Computed values

| formula | symmetry | case | functional | remark | result | expt. |
|---|---|---|---|---|---|---|
| Ni2PdGe3 | No. 65 | - | r2SCAN | - | volume 15 Å³/atom | - |
| PdPtZnPb | Cmcm | (010) surface | r2SCAN | - | surface energy 0.5 J/m2 | - |
| BaCuH | P63/mmc | - | r2SCAN | - | volume 22 Å³/atom | - |
| Sc3Ti3N5 | No. 11 | - | r2SCAN | - | net moment 0.0 μB/atom | - |
| NaCo2O4 | No. 166 | - | r2SCAN | the magnetic order is undecided | largest atomic moment 0.43 μB; magnetisation 0.00 T; size of the spin polarisation at Fermi level 0.00 %; lead of parallel spins over the best other order -0.6 meV per magnetic atom | Na0.5CoO2 (alloy, Pmmn): ordered moment = 0.34 μB (for Co, Co1 site (larger moment), low temperature, neutron diffraction) |
| Sc15VRu8Pt8 | F-43m | - | r2SCAN | - | bulk modulus 161 GPa | - |
| AcRuGe | No. 129 | - | r2SCAN | - | shear modulus 36 GPa; Young's modulus 89 GPa | - |
| LaSe2 | P21/c | - | r²SCAN+rVV10 | - | bulk modulus 68 GPa | - |
| Lu3Ni2 | No. 12 | - | r2SCAN | - | shear modulus 30 GPa; Young's modulus 78 GPa | - |
| Er6MnAl5O18 | P-1 | - | r2SCAN | - | volume 10 Å³/atom | - |
| LiMgAlNb6O11 | No. 11 | - | r2SCAN | - | calculated band gap 0.4 eV | - |
| CaAlTaO5 | C2/c | - | HSE06 | - | energy of formation -3.2 eV/atom | - |
| Li2Ni2Mo3O12 | No. 2 | - | r²SCAN+U | - | volume 13 Å³/atom | - |
| Mg17Hg12 | No. 217 | (1 0 0)-oriented surface | r2SCAN | - | work function 3.9 eV | - |
| PtAg2 | C2/m | (001) surface, slab: large | r2SCAN | - | adsorption energy of O by r2SCAN 1.24 eV; adsorption energy of OH by r2SCAN 0.54 eV; adsorption energy of O less that of OH by r2SCAN 0.70 eV | - |
| Ti3C2N | No. 164 | - | r2SCAN | - | volume 10 Å³/atom | - |
| NaPaO3 | No. 161 | - | r2SCAN | - | depth of the self-trapped hole's level 0.87 eV; hole self-trapping energy 0.11 eV | - |
| Fe14AlSi | No. 123 | - | r2SCAN | - | largest atomic moment 2.81 μB; magnetisation 2.20 T; size of the spin polarisation at Fermi level 36 %; lead of parallel spins over the best other order 100 meV per magnetic atom | - |
| Cd2Zn3I8 | P21/m | neutral Cd vacancy | r²SCAN+rVV10 | - | change of the net moment by a vacancy 0.00 μB | - |
| CsAlAs2Se5 | No. 1 | (1 -2 0)-oriented surface | r2SCAN | - | surface energy 0.2 J/m2 | - |
| Li4Sc3Zr7Ir8Cu3Sn6Sb4 | No. 6 | (1 0 -3)-oriented surface | r2SCAN | may be polar | surface energy 1.8 J/m2 | - |
| HfTi2TaC3N | No. 160 | - | r2SCAN | - | volume 11 Å³/atom | - |
| c-boron nitride | - | - | r2SCAN | - | shear modulus 402 GPa; Young's modulus 897 GPa | shear modulus = 410 GPa (zincblende, ceramic, resonance ultrasound spectroscopy with micromechanics correction), Young's modulus = 900 GPa (cubic, polycrystal, sintered) |
| scandium monosilicide (ScSi) | No. 63 | - | r2SCAN | - | volume 18 Å³/atom | - |